Calculated properties

[HSE06] InS [P63/mmc]: calculated min. direct gap = 1.63 eV; vs measured: InS (Pnnm): smallest direct gap = 2.45 eV (single crystal, 290 K, electroreflectance)
[HSE06] Hg2TiO4 [P4322]: calculated min. direct gap = 1.59 eV, bandgap calculated with spin–orbit coupling (SOC) = 1.56 eV, density ρ = 8.92 g cm⁻³, ΔE vs. competing phases = 123 meV per atom